DFT results

formula  symmetry  system  method  result  expt.
HfSnGe₂O₈  Cmm2, No. 35  (001) in-plane biaxial strain of +0.75%  DFT (PBEsol)  d_max from Ge to its first coordination shell 1.970 Å; out-of-plane strain ε_⊥ for the (001) orientation -0.471 %  -
TiO₂  P3₂21, No. 154  -  DFT (PBEsol)  volume 19.7 A^3/atom  TiO2 (P42/mnm): volume = 10.38 Å³/atom (diffraction)